Calculated properties

Q: What does hybrid DFT (HSE06) give for tetragonal LaVTeO6 (P-421m, No. 113)?
A: The calculated smallest direct band-gap energy Eg,dir is 4.16 eV.

Task: estimate the DFT (r2SCAN) result for cubic Na2MgBeF6 (Fm-3m, No. 225).
Answer: calculated smallest direct band-gap energy Eg,dir 7.75 eV

Q: What does r²SCANh give for orthorhombic Cs2TiS3 (Cmcm, No. 63)?
A: The calculated smallest direct band-gap energy Eg,dir is 2.25 eV, the crystallographic density Dx is 3.61 g cm⁻³ and the energy relative to the most stable decomposition products is -71 meV per atom.

Task: estimate the DFT (PBE) result for monoclinic Cs4AuTlSn3 (Cc, No. 9).
Answer: calculated smallest direct band-gap energy Eg,dir 0.56 eV

Q: What does hybrid DFT (HSE06) give for rhombohedral Ba6V2W2O17 (R3m, No. 160)?
A: The calculated smallest direct band-gap energy Eg,dir is 3.61 eV.

In the lab, RbF (Fm-3m) shows a band gap of 10.3 eV.
Q: What does hybrid DFT (HSE06) give for rock-salt RbF (Fm-3m)?
A: The calculated smallest direct band-gap energy Eg,dir is 7.92 eV.

As measured, Sr2Sb2O2Se3 (P21/c) has an optical gap of 1.72 eV (at an unstated temperature, by diffuse reflectance, on a powder).
Task: estimate the hybrid DFT (HSE06) result for monoclinic Sr2Sb2O2Se3 (C2/c, No. 15).
Answer: calculated smallest direct band-gap energy Eg,dir 2.10 eV

Q: What does hybrid DFT (HSE06) give for triclinic TiNb2Br6 (P1, No. 1)?
A: The calculated smallest direct band-gap energy Eg,dir is 1.35 eV.

Q: What does r²SCAN+rVV10 give for cubic KRuO3 (Pm-3m, No. 221)?
A: The calculated smallest direct band-gap energy Eg,dir is 0.30 eV.

Q: What does hybrid DFT (HSE06) give for tetragonal Cs4Ge9 (I4mm, No. 107)?
A: The calculated smallest direct band-gap energy Eg,dir is 2.38 eV.

Experimentally, Cd2P3I (Cc) has a band gap of 1.83 eV.
Q: What does hybrid DFT (HSE06) give for monoclinic Cd2P3I (C2/c, No. 15)?
A: The calculated smallest direct band-gap energy Eg,dir is 2.31 eV.

Task: estimate the hybrid DFT (HSE06) result for cubic LiLuO2 (Fd-3m, No. 227).
Answer: calculated smallest direct band-gap energy Eg,dir 5.82 eV

Task: estimate the r²SCANh result for hexagonal MgZnOS (P63mc, No. 186).
Answer: calculated smallest direct band-gap energy Eg,dir 2.68 eV, crystallographic density Dx 3.89 g cm⁻³ and energy relative to the most stable decomposition products 271 meV per atom

Task: estimate the hybrid DFT (HSE06) result for orthorhombic PtSnSe (Pca21, No. 29).
Answer: calculated smallest direct band-gap energy Eg,dir 0.90 eV

Q: What does hybrid DFT (HSE06) give for tetragonal lithium fluoroborate (I41/amd, No. 141)?
A: The calculated smallest direct band-gap energy Eg,dir is 11.58 eV.

Q: What does HSEsol give for monoclinic KAlS2 (C2/c, No. 15)?
A: The calculated smallest direct band-gap energy Eg,dir is 4.48 eV and the crystallographic density Dx is 2.06 g cm⁻³.

Q: What does hybrid DFT (HSE06) give for rhombohedral RbNaLu2O4 (R-3m, No. 166)?
A: The calculated smallest direct band-gap energy Eg,dir is 5.40 eV.

Task: estimate the DFT (r2SCAN) result for monoclinic sodium orthoniobate (P21, No. 4).
Answer: calculated smallest direct band-gap energy Eg,dir 4.52 eV

Q: What does r²SCAN+rVV10 give for trigonal Rb2NiC2 (P-3m1, No. 164)?
A: The calculated smallest direct band-gap energy Eg,dir is 0.57 eV.

Q: What does hybrid DFT (HSE06) give for orthorhombic sodium hydroxide (Pbcm, No. 57)?
A: The calculated smallest direct band-gap energy Eg,dir is 5.51 eV.

Q: What does hybrid DFT (HSE06) give for KNH2 (P21/m)?
A: The calculated smallest direct band-gap energy Eg,dir is 3.58 eV.

In the lab, AgFeO2 (R-3m) shows an optical gap of 1.82 eV (3-layer polytype, powder, diffuse reflectance) and a density of 6.39 g/cm³ (delafossite, single crystal, Berman balance in toluene).
Q: What does hybrid DFT (HSE06) give for 3R-silver ferrite?
A: The calculated smallest direct band-gap energy Eg,dir is 2.46 eV and the crystallographic density Dx is 6.51 g cm⁻³.

Q: What does hybrid DFT (HSE06) give for tetragonal rhodium vanadate (I41md, No. 109)?
A: The calculated smallest direct band-gap energy Eg,dir is 1.38 eV.

Task: estimate the hybrid DFT (HSE06) result for kononovite (NaMg(SO4)F).
Answer: calculated smallest direct band-gap energy Eg,dir 7.78 eV, crystallographic density Dx 2.90 g cm⁻³ and energy relative to the most stable decomposition products -6 meV per atom

Q: What does r²SCAN+U give for monoclinic KNaNi2O4 (C2/m, No. 12)?
A: The calculated smallest direct band-gap energy Eg,dir is 1.09 eV.

Task: estimate the DFT (PBE) result for orthorhombic NaY2F7 (Cmc21, No. 36).
Answer: calculated smallest direct band-gap energy Eg,dir 6.95 eV

Task: estimate the r²SCAN+U+rVV10 result for monoclinic Cs3FeCl5 (P21/m, No. 11).
Answer: calculated smallest direct band-gap energy Eg,dir 2.78 eV

Task: estimate the HSEsol result for Mg3CdSe4 (I-42m).
Answer: calculated smallest direct band-gap energy Eg,dir 2.98 eV, crystallographic density Dx 3.95 g cm⁻³ and energy relative to the most stable decomposition products 23 meV per atom

Task: estimate the hybrid DFT (HSE06) result for NaCaP (P-62m).
Answer: calculated smallest direct band-gap energy Eg,dir 2.05 eV

Q: What does hybrid DFT (HSE06) give for trigonal Ra2SnCl6 (P31m, No. 157)?
A: The calculated smallest direct band-gap energy Eg,dir is 5.12 eV.

Task: estimate the DFT (r2SCAN) result for tetragonal Y4CF6 (P42/nmc, No. 137).
Answer: calculated smallest direct band-gap energy Eg,dir 1.39 eV

Q: What does hybrid DFT (HSE06) give for KSrCl3 (R3c)?
A: The calculated smallest direct band-gap energy Eg,dir is 6.71 eV.